r2SCAN+rVV10 predicts that the (0 0 1) face of O<sub>4</sub>TiW (space group P2<sub>1</sub>) (d<sub>slab</sub> = 15.2 Å) has a calculated minimum direct band gap of 0.313 eV.
HSE06+D3(BJ) gives a 2D form of I<sub>6</sub>Na<sub>2</sub>Pt (space group R-3) (1-layer) a calculated minimum direct band gap of 2.333 eV.
rVV10 predicts that WMoS2Se2 (space group C2/m) has a calculated minimum direct band gap of 1.376 eV. Experimentally, WMoS2Se2 (alloy, P63/mmc) has an optical gap of 1.74 eV (nanostructure, UV-Vis absorbance).
HSEsol gives the (110) surface of CaSn2S3 (space group I4/mmm) (5.7 Å film) a calculated minimum direct band gap of 2.275 eV.
GGA-PBEsol predicts that the (11-20) face of F<sub>6</sub>MgPb (space group R-3) (d<sub>slab</sub> = 8.0 Å) has a calculated minimum direct band gap of 2.660 eV.
HSE03 gives the (0 0 1) face of strontium selenate (SrSeO<sub>4</sub>) (space group I4<sub>1</sub>/a) (d<sub>slab</sub> = 6.1 Å) a calculated minimum direct band gap of 5.537 eV.
GW (G0W0 from PBE) predicts that NaGaO2 (space group Pna21) has a calculated minimum direct band gap of 4.954 eV.
SG4 gives the (0 1 0) face of FLaO<sub>4</sub>Te (space group C2/m) (d<sub>slab</sub> = 7.6 Å) a calculated minimum direct band gap of 3.225 eV.
r²SCAN predicts that the (110) surface of FrAt (space group Pm-3m) (13.2 Å film) has a calculated minimum direct band gap of 3.040 eV.
optB88-vdW predicts that the (11-20) surface of Sr2AuN (space group R3m) (3.8 Å film) has a calculated minimum direct band gap of 0.884 eV.
HSE06@PBE predicts that ordered GaSe<sub>0.75</sub>S<sub>0.25</sub> (space group Cm) has a calculated minimum direct band gap of 1.894 eV.
r2SCAN+rVV10 predicts that a 2D form of ordered InTe<sub>0.5</sub>Se<sub>0.5</sub> (space group P-3m1) (2 monolayers) has a calculated minimum direct band gap of 1.355 eV.
HSE gives the (10-10) face of O<sub>5</sub>Sc<sub>2</sub>Zn<sub>2</sub> (space group P-3m1) (d<sub>slab</sub> = 11.0 Å) a calculated minimum direct band gap of 3.583 eV.
GGA-PBEsol predicts that the (11-20) face of ordered In<sub>0.2</sub>Ga<sub>0.8</sub>P (space group R3m) (d<sub>slab</sub> = 7.8 Å) has a calculated minimum direct band gap of 1.582 eV.
HSE gives Al<sub>2</sub>GaP<sub>2</sub>Sb (space group Cm) a calculated minimum direct band gap of 1.438 eV.
r²SCAN gives the (1 0 0) face of ordered CdSe<sub>0.8</sub>Te<sub>0.2</sub> (space group I-4) (d<sub>slab</sub> = 19.5 Å) a calculated minimum direct band gap of 0.988 eV. Experimentally, CdSe0.8Te0.2 (alloy, P63mc) has a band gap of 1.56 eV (film, optical absorption).